Simulation summary

Task: estimate the PET-OMat-S (machine-learned potential) result for rhombohedral SnMgTe2 in R-3m.
Answer: shear modulus (Hill average) 23.34 GPa, Young's modulus (Hill average) 59.14 GPa, elastic constant C11 71.36 GPa, elastic constant C12 25.03 GPa, elastic constant C13 30.39 GPa and elastic constant C33 66.45 GPa

Task: estimate the GGA-PBEsol result for rhombohedral La2CdMoO6 in R-3.
Answer: net magnetic moment 0.20 μB/atom

Task: estimate the PET-MAD-S 1.6 (machine-learned potential) result for TaNbN2 in P-6m2 (+3% biaxial strain in the (11-20) plane).
Answer: energy relative to the unstrained cell 30.17 meV/atom and mean in-plane stress, positive in tension 14.94 GPa

In the lab, unstrained HfSiO4 (I41/amd) shows a static permittivity of 9.71 (powder, LCR meter at 1 MHz).
Task: estimate the GGA-PBE result for cubic HfSiO4 in F-43m ((111) biaxial strain, ε∥ = +2%, ε⊥ = 0).
Answer: static dielectric constant 4.0

Q: What does PET-OMAD-S (machine-learned potential) give for rhombohedral Na2SiMoO6 in R-3 (remark: without LO-TO splitting)?
A: The highest zone-center phonon frequency is 920 cm-1.

Q: What does GGA-PBE give for monoclinic ordered W0.75Mo0.25Si2 in C2/m (uniaxial strain ε = -1.5% along [100])?
A: The density of states within about 0.4 eV of the Fermi level is 0.126 states/eV per atom.

Q: What does HSEsol give for cubic ordered Al0.25In0.75N in P-43m?
A: The calculated band gap is 1.38 eV.

Task: estimate the GGA-PBEsol result for a sheet of Pb2Sn2I7Br (+1% biaxial strain in its plane) (remark: doubtful).
Answer: electron affinity 4.00 eV

Task: estimate the PBE+D3(BJ) result for tetragonal ordered ZnS0.5Se0.5 in P-4m2 ((110) in-plane biaxial strain of -0.75%).
Answer: mean electron effective mass 0.14 m_e

Task: estimate the RPBE result for orthorhombic YNbO4 in Pmc2_1 (remark: doubtful: it includes the strain energy of another functional's geometry).
Answer: formation energy -2.85 eV/atom

As measured, unstrained K2SiF6 (I1_1 type, Fm-3m) has a refractive index of 1.3391 (at 589 nm).
Task: estimate the GGA-PBE result for cubic K2SiF6 in Fm-3m (+1.6% uniaxial strain along [001], other dimensions held).
Answer: lowest optical phonon at the zone centre (negative if imaginary) 24.13 cm⁻¹, mean electronic relative permittivity 1.843, long-wavelength refractive index (mean over directions) 1.358 and birefringence (extraordinary less ordinary index) 0.001

Q: What does GGA-PBEsol give for trigonal Ge3Si2C in P3m1 ((11-20) biaxial strain, ε∥ = +2%, ε⊥ = 0)?
A: The mean distance to the nearest neighbour is 2.186 Å, the shortest distance from Si to its first shell of neighbours is 1.908 Å and the longest distance from Si to its first shell of neighbours is 2.457 Å.

Task: estimate the SevenNet-l3i5 (machine-learned potential) result for InGa3Al2N6 in Pm (+2% uniaxial strain along [010], other dimensions held).
Answer: energy relative to the unstrained cell 4.624 meV/atom and uniaxial stress, positive in tension 6.006 GPa

Q: What does MACE-MPA-0 (machine-learned potential) give for rhombohedral Zr2Ta3C5 in R-3m?
A: The bulk modulus is 328 GPa.

Task: estimate the GGA-PBE result for cubic FeCoCuPb in F-43m (remark: doubtful).
Answer: density of states within about 0.2 eV of the Fermi level 0.426 states/eV per atom and spin polarisation near the Fermi level -8.24 %

Q: What does DFT-LDA give for CuAu-type Ga0.5In0.5P ((001) in-plane biaxial strain of +1.6%)?
A: The volume is 22.6 Å³/atom.